DFT results

PET-OMat-S (machine-learned potential) run on monoclinic NbTa2VO8 (Pm, monoclinic) finished: average volume per atom = 12.2 A^3/atom
PET-OMAD-S (machine-learned potential) run on hexagonal close-packed Ru, pressurized to 12 GPa finished: average volume per atom = 12.9 A^3/atom [lab value: Ru (P63/mmc) at ambient pressure: volume 13.57 Å³/atom (diffraction)]
PET-OMAD-S+D3(BJ) (machine-learned potential) run on rhombohedral ordered AlTe0.5Se0.5 (R3m, rhombohedral) finished: average volume per atom = 25.9 A^3/atom
PBEsol+D3(BJ) run on tetragonal ordered MgS0.8Se0.2 (I-4m2, tetragonal) finished: average volume per atom = 23.1 A^3/atom
GGA-PBE run on trigonal Ga3SbAs2 (P3m1, trigonal) finished: average volume per atom = 25.8 A^3/atom
MACE-MPA-0 (machine-learned potential) run on monoclinic NiCoSi2 (P21, monoclinic) finished: average volume per atom = 10.9 A^3/atom
PET-OMat-S (machine-learned potential) run on monoclinic SbFeO2F2 (C2/c, monoclinic), pressurized to 6 GPa finished: average volume per atom = 12.7 A^3/atom [lab value: SbFeO2F2 (C2/c) at ambient pressure: volume 13.15 Å³/atom (293 K, diffraction)]
GGA-PBE run on cubic Fe4P (P-43m, cubic) finished: average volume per atom = 13.8 A^3/atom
GGA-PBEsol run on monoclinic In (C2/m, monoclinic) finished: average volume per atom = 25.6 A^3/atom [lab value: In (I4/mmm): volume 25.49 Å³/atom (diffraction)]
LDA run on trigonal MoZrN2 (P-3m1, trigonal) finished: average volume per atom = 10.6 A^3/atom
PET-OMat-S (machine-learned potential) run on rhombohedral ordered InP0.6As0.4 (R3m, rhombohedral) finished: average volume per atom = 27.7 A^3/atom
GGA-PBE run on orthorhombic CoFeMn2 (Pmm2, orthorhombic) (remark: doubtful) finished: average volume per atom = 10.4 A^3/atom
r²SCAN run on monoclinic Al5CuCo (Cm, monoclinic), under uniaxial strain of +1.2% in the [010] direction finished: average volume per atom = 14.2 A^3/atom
GGA-PBEsol run on rhombohedral Zn4MgS4Se (R3m, rhombohedral) finished: average volume per atom = 20.7 A^3/atom
GGA-PBEsol run on monoclinic Sn4Ge3Si5 (Cm, monoclinic), pressurized to 4 GPa finished: average volume per atom = 25.1 A^3/atom
r²SCAN run on monoclinic ordered Ta0.25Nb0.75N (C2/m, monoclinic), pressurized to 10 GPa finished: average volume per atom = 10.5 A^3/atom
PET-OMat-S (machine-learned potential) run on monoclinic NbTaTi2O8 (Pm, monoclinic) finished: average volume per atom = 11.5 A^3/atom
r²SCAN run on rutile GeO2 finished: average volume per atom = 9.3 A^3/atom [lab value: volume 9.23 Å³/atom (diffraction)]
PET-OMAD-S (machine-learned potential) run on K2SnGeCl6 (P4/mmm), at 2 GPa finished: average volume per atom = 28.2 A^3/atom
PET-OMat-S (machine-learned potential) run on Fe2CoPt5 (P4/mmm) finished: average volume per atom = 14.3 A^3/atom
SevenNet-0 (machine-learned potential) run on AuAg2In3 (Amm2), +2% uniaxial strain along [100] finished: average volume per atom = 21.5 A^3/atom
r²SCAN run on rhombohedral Al10CuTa (R-3, rhombohedral) finished: average volume per atom = 15.6 A^3/atom
PBE+U run on tetragonal VRb2CsF7 (P4/mbm, tetragonal) finished: average volume per atom = 19.5 A^3/atom
r²SCAN run on VO2 (Fm-3m), at 6 GPa finished: average volume per atom = 8.6 A^3/atom [lab value: VO2 (P21/c) at ambient pressure: volume 9.79 Å³/atom (diffraction)]
RPBE run on wurtzite InAs (P63mc) finished: average volume per atom = 30.6 A^3/atom [lab value: InAs (F-43m): volume 27.79 Å³/atom (diffraction)]
GGA-PBEsol run on WMoSi2C4 (P3m1), +1% biaxial strain in the (0001) plane finished: average volume per atom = 11.6 A^3/atom
RPBE+D3+U run on Mg2CdZnSe4 (P4mm) finished: average volume per atom = 21.0 A^3/atom
MACE-MPA-0 (machine-learned potential) run on CdAgCu (Imma), +2% biaxial strain in the (010) plane finished: average volume per atom = 17.9 A^3/atom
EAM (force field) run on monoclinic AgAu3Pd4 (C2/m, monoclinic), biaxial ε∥ = +3%, (100) plane finished: average volume per atom = 16.1 A^3/atom
PW91 run on trigonal Al2MgCSi (P3m1, trigonal), pressurized to 3 GPa finished: average volume per atom = 14.9 A^3/atom
GGA-PBEsol run on orthorhombic PNbAs2I2 (Imm2, orthorhombic) finished: average volume per atom = 26.4 A^3/atom
SevenNet-0 (machine-learned potential) run on tetragonal NiCo5W2Ti2 (P4/mmm, tetragonal) finished: average volume per atom = 12.7 A^3/atom